crystal; space group; experiment; theory; volume per atom [A^3/atom]
trigonal CoNi2Si6; P-3m1, No. 164; -; DFT (PBEsol); 12.7
CdI2-type tin diselenide; -; volume = 25.64 Å³/atom (diffraction); PBE+D3(BJ); 25.6
rhombohedral Pb4S3Se; R-3m, No. 166; -; DFT (PBEsol); 26.3
monoclinic Ge3N8Si2Sn; Pm, No. 6; -; r2SCAN+D3(BJ); 12.3
rock-salt PbSe; Fm-3m; volume = 28.45 Å³/atom (120 K, diffraction); DFT (PBEsol); 28.4
rhombohedral AlIn2O6Sc; R3, No. 146; -; MACE-MPA-0+D3(BJ) (machine-learned potential); 11.4
Heusler Co2FeGe; Fm-3m, No. 225; -; MACE-MPA-0 (machine-learned potential); 11.8
rock-salt RbCl; Fm-3m; volume = 35.60 Å³/atom (diffraction); DFT (PBEsol); 35.0
HfZrO4; I41/a; -; SevenNet-0 (machine-learned potential); 11.5
rhombohedral AsIn5P4; R3m, No. 160; -; DFT (PBE); 27.1
monoclinic Cd2Hg2SSe2Te; Pm, No. 6; -; PET-OMAD-S (machine-learned potential); 29.0
tetragonal AsCo2SbTi2; P-4m2, No. 115; -; r2SCAN+rVV10; 15.4